Simulation summary

## trigonal HfCrSb₂ (space group P3̄m1), on the lattice of TiCrSb2
DFT-PBEsol results
net magnetic moment: 0.50 μB per atom

## orthorhombic KCdVF₇ (space group Cmcm)
PBE+U results
net magnetic moment: 0.10 μB per atom

## Ge2VSbTe5 (space group P3m1), +0.8% biaxial strain in the (0001) plane
DFT-r2SCAN results
net magnetic moment: 0.24 μB per atom

## monoclinic Fe₂CoNi (space group Cm)
DFT-PBEsol results
net magnetic moment: 1.85 μB per atom

## tetragonal PdFePt₃Ni₃ (space group P4̄m2)
RPBE results
net magnetic moment: 0.81 μB per atom

## tetragonal Sr₂MnO₄ (space group I4/mmm), -1% uniaxial strain along [110]
DFT-r2SCAN results
net magnetic moment: 0.00 μB per atom

## Fe2Pt3Pd3 (space group P4mm), +2.4% biaxial strain in the (001) plane
TPSS results
net magnetic moment: 1.05 μB per atom

## PdRuSi (space group P-62m), +2% biaxial strain in the (0001) plane, other dimensions held
DFT-PBE results
net magnetic moment: 0.03 μB per atom

## hexagonal NbFeB (space group P6̄2m)
DFT-PBEsol results
remark: doubtful
net magnetic moment: 0.00 μB per atom

## ordered ReSe₁.₅S₀.₅, isolated sheet, on the lattice of Ta2Se3S
revPBE results
net magnetic moment: 0.06 μB per atom

## rhombohedral ScBiMn₂O₆ (space group R3), +1.2% uniaxial strain along [0001]
DFT-PBEsol results
net magnetic moment: 0.80 μB per atom

## rhombohedral RhCo (space group R3̄m), +3% biaxial strain in the (0001) plane, other dimensions held
DFT-PBE results
net magnetic moment: 1.26 μB per atom

## rhombohedral Ni₃TeO₆ (space group R3), spins ferromagnetic
DFT-HSE06 results
net magnetic moment: 0.60 μB per atom

## hexagonal Mn₂PI (space group P6̄m2)
WC results
remark: not the ground state
net magnetic moment: 1.90 μB per atom

## rhombohedral AuFeMn₂O₆ (space group R3)
DFT-PBE results
net magnetic moment: 0.10 μB per atom

## cubic SrRuO3 (space group Pm-3m)
DFT-r2SCAN results
remark: doubtful
net magnetic moment: 0.45 μB per atom
lab value: SrRuO3 (orthorhombic distorted perovskite (GdFeO3 type), Pnma): saturation moment per atom = 0.28 μB (high-field magnetization)

## orthorhombic MnSO₄ (space group Cmcm), spins ferromagnetic
DFT-PBE results
net magnetic moment: 0.83 μB per atom

## ErSbO4 (space group I-4m2)
DFT-PBEsol results
net magnetic moment: 0.50 μB per atom

## orthorhombic VRuB (space group Pmma)
DFT-PBE results
net magnetic moment: 0.00 μB per atom

## CdMnO2 (space group R-3m), +2.25% biaxial strain in the (0001) plane
revPBE results
remark: not the ground state
net magnetic moment: 1.24 μB per atom

## NiO (space group P42/mmc), on the lattice of PdO
DFT-PBEsol results
net magnetic moment: 0.12 μB per atom

## trigonal Cs₂AuMnCl₆ (space group P3̄m1)
RPBE results
net magnetic moment: 0.39 μB per atom

## orthorhombic RbCrOF₃ (space group Pbam)
PBE+U results
net magnetic moment: 0.00 μB per atom

## orthorhombic Cs₆VSiF₁₄ (space group Cmmm)
PBE+U results
net magnetic moment: 0.04 μB per atom

## CoC₂N₂S₂, isolated sheet, +1% biaxial strain in its plane
rSCAN results
net magnetic moment: 0.14 μB per atom

## triclinic NaMnO₂ (space group P1̄)
PW91 results
net magnetic moment: 0.00 μB per atom

## hexagonal TiAl (space group P6̄m2)
AM05 results
remark: doubtful
net magnetic moment: 0.00 μB per atom

## FeAsO4 (space group Cmcm)
DFT-PBEsol results
net magnetic moment: 0.82 μB per atom

## MgMn2Te3 (space group P-3m1)
HSEsol results
net magnetic moment: 0.00 μB per atom

## rhombohedral BaCu₃V₄O₁₂ (space group R3̄)
DFT-r2SCAN results
net magnetic moment: 0.05 μB per atom

## tetragonal Li₂MnCoAs₂ (space group P4̄m2)
revTPSS results
remark: doubtful
net magnetic moment: 0.32 μB per atom

## hexagonal Cr₄AlN₃ (space group P6₃/mmc)
TPSS results
net magnetic moment: 0.98 μB per atom